DFT results

- Mg2Cd3ZnTe6 [P2]: HSE03 calculated largest gap near EF 1.761 eV, calculated energy separation between the highest filled and lowest empty states 1.761 eV
- Ga3PAsSb (11-20) surface [P3m1], 6.1 Å thick film: DFT-PBEsol ionization potential 5.0 eV
- GeSb2Se2Te2 [R3m]: DFT-PBEsol (remark: doubtful: the gap is so narrow that the bands may be inverted) hole conductivity effective mass (directional harmonic mean) 0.793 m0
- GeSi2 [C2/m]: HSE06@PBE calculated smallest direct gap 0.933 eV
- MgCdSn2O6 [R3]: DFT-PBEsol average ε∞ 4.372
- tetragonal zinc fluoride (001) surface, 7.8 Å thick film: DFT-PBEsol γ_surf 0.8 J m-2
- cubic strontium chloride (110) surface, 7.3 Å thick film: DFT-PBEsol calculated smallest direct gap 4.407 eV [expt.: bulk SrCl2 (Fm-3m): band gap = 7.5 eV (Cl K and L2)]
- SnGe [Cm]: DFT-r2SCAN average DOS within approximately ±0.4 eV of the Fermi level 0.127 states/eV per atom
- sodium tantalum niobium oxide (Na3TaNb2O9) [P-3m1]: HSE06@PBE calculated Eg 3.7 eV
- HfZr2CN2 [I4mm]: DFT-PBE bulk modulus 246 GPa
- magnesium calcium chloride (Mg2CaCl6) [C2/m], free-standing 2D crystal, number of layers: 2: PBE+D3(BJ) ionization potential 8.1 eV
- TiNbO4 [P21/c], (001) surface, 5.1 Å film: DFT-PBE ionization potential 4.4 eV
- titanium molybdenum phosphide (TiMoP2) [Imm2], (010) surface, 6.6 Å thick film: DFT (LDA) electron work function 4.6 eV
- potassium telluride (K5Te3) [I4/m], neutral K monovacancy (15-fold site), 32-atom supercell, K-rich conditions: DFT-r2SCAN (remark: doubtful: it includes the strain energy of another functional's geometry) defect formation enthalpy ΔHf 2.8 eV
- barium bismuth tantalum oxide (Ba2BiTaO6) [C2/m], (010) surface, 12.2 Å thick film: DFT-r2SCAN γ_surf 0.7 J m-2
- TiRuTe [F-43m], (110) surface, 8.6 Å film: DFT-PBEsol electron affinity (EA) 3.8 eV